Calculated properties

When 3R-AlCuO₂ is calculated with BLYP, the V/N is 10.5 Å^3/atom. When it is measured, the volume is 10.04 Å³/atom (diffraction).

When NaYbS2 in R-3m is calculated with r2SCAN, the V/N is 22.0 Å^3/atom. As measured, it has a volume of 22.07 Å³/atom (diffraction).